Ba5GeBr4 (I4/m) by r2SCAN => magnetic moment 0.00 Bohr magnetons per atom
As2Te3 (arsenic(III) telluride) (Pnma) by HSE06+D3 => theoretical electronic band gap 0.53 eV; vs expt.: As2Te3 (monoclinic, C2/m): band gap = 1.0 eV (0 K)
cubic sodium wolframate, gap: HSE06, wavelength: 589, thickness: 500 by an independent-particle absorption spectrum (r2SCAN, shifted to HSE06's gap) => theoretical absorption onset relative to the band gap 0.00 eV, refractive index at a wavelength of 589 nm 1.82, Δn at 589 nm 0.000; vs expt.: refractive index = 1.679 (powder, at 589 nm, grain immersion)
LiVOF3 (P21) by r2SCAN+U => formation energy from the elements -2.98 eV atom⁻¹
Th5SbTe4 (I4/m) by r2SCAN+rVV10 => magnetic moment 0.00 Bohr magnetons per atom
Tl3ScSe3 (P21/m) by r2SCAN => electronic part of the relative permittivity at the r²SCAN level 9.15
ordered Mg0.75Hg0.25Te (I-42m), temperature: 600, bands: hse06, carriers: electrons, doping: 19 by r2SCAN's bands fitted to HSE06's (with spin-orbit coupling) => HSE06+SOC band gap of the bands used 2.03 eV
RuAs12O20 (I23) by r2SCAN => formation energy from the elements -1.02 eV atom⁻¹
Hf3MoZn2 (Cmmm) by r2SCAN => density 11.69 g/cm³, ΔE vs. competing phases 5 meV atom⁻¹, cohesive energy 4.83 eV atom⁻¹, DOS at the Fermi level 0.76 per eV per atom
Ba2ZnS3 (Pnma) by Boltzmann equation in r2SCAN => relative coherence contribution to the lattice thermal conductivity at room temperature (BTE, r2SCAN) 9.00 %, max-to-min anisotropy ratio of the phonon thermal conductivity at room temperature from r²SCAN BTE calculations 1.38, smallest eigenvalue of the κ_L tensor at room temperature (r2SCAN-BTE) 1.55 W/m·K, ⟨Γ/ω⟩ (phonon BTE, r2SCAN, 300 K) 2.50 %, directionally averaged lattice contribution to the thermal conductivity at room temperature (DFT, r2SCAN) 1.9 W/m·K
SmPdGe (Pnma) by r2SCAN => volume 20.3 Å^3/atom
InSn2I5 (I4/mcm) by r2SCAN => electronic part of the relative permittivity at the r²SCAN level 7.91
Tc2MnSi (Fm-3m) by r2SCAN => modulus of rigidity 131 GPa, Young's modulus of elasticity 337 GPa
Sr2Bi2S5 (P-3m1), temperature: 300 by HSE06+D3 => largest principal value of the lattice thermal conductivity tensor at room temperature (HSE06, phonon BTE) 3.71 W/m·K, mean lattice contribution to the thermal conductivity at room temperature with all elements monoisotopic (Boltzmann equation, HSE06) 2.90 W/m·K, 4ph share of the total scattering rate of heat-carrying phonons at room temperature (HSE06 phonon BTE) 7.7 %, mean free path above which phonons carry half of the heat at room temperature (Boltzmann transport, HSE06) 18.3 nm, κ_lat (a axis, 300 K, HSE06 BTE) 3.71 W/m·K, κ_lat along the b axis at room temperature from the phonon Boltzmann equation in HSE06 3.71 W/m·K
Ca3Ga2Ge4O14 (calcium gallogermanate) (C2) by Slack's formula on r2SCAN's elastic constants => κ_lat at room temperature from Slack's equation 2.0 W/m·K
AuAsO4 (C2/c) by HSE06 => largest principal value of the lattice thermal conductivity tensor at room temperature (HSE06, phonon BTE) 13.78 W/m·K
V12CuGe3 (Pmmm) by r2SCAN, with independent particles => thin-film extinction coefficient (k) at λ = 365 nm 3.25, refractive index n of the film at 365 nm 2.49
Be2Sn2AsP3 (C2), temperature: 300, mass of: As, mass: 31.0 by Boltzmann equation in r2SCAN+rVV10, with As's mass set to 31 => κ_l,avg (300 K, BTE, r2SCAN, mass of one element modified) 30.41 W/m·K, lattice thermal conductivity along the most conductive direction at room temperature (BTE, r2SCAN, atomic mass of one element changed) 31.16 W/m·K, lattice thermal conductivity along the least conductive direction at room temperature (BTE, r2SCAN, one element's atomic mass modified) 29.14 W/m·K, ratio of κ_ph along the most conductive direction to that along the least conductive at room temperature with one element assigned a different mass (Boltzmann transport, r²SCAN meta-GGA) 1.07, orientationally averaged lattice thermal conductivity κ_l at room temperature with monoisotopic elements and mass substitution on one species (Peierls–Boltzmann equation, r2SCAN) 35.66 W/m·K, average frequency-normalised phonon broadening at room temperature from Boltzmann transport in r2SCAN with a modified mass for one element 0.30 %
Mg2ZnTe3 (Cc) by HSEsol (remark: without LO-TO splitting) => highest-frequency Γ mode without LO–TO splitting 270 1/cm
BaFeTeO6 (C2) by r2SCAN => bulk modulus K 95 GPa
Ni4AlSi3 (R3) by r2SCAN, quasi-harmonic to first order => α_V/3 at room temperature (r2SCAN) 11.7 ppm/K, r²SCAN mean coefficient of linear thermal expansion (CLTE) between 300 and 1000 K 12.8 ppm/K, average Grüneisen parameter at room temperature (r2SCAN) 2.07, thermal pressure coefficient αK_T at room temperature calculated with r²SCAN 6.71 MPa/K
Ca2CeO4 (Pbam) by r2SCAN => theoretical electronic band gap 2.45 eV
Ag2MgSiTeS3 (Cm) by r2SCAN => volume 23.7 Å^3/atom
Sc3IrSi3 (Pnma) by r2SCAN => volume 17.0 Å^3/atom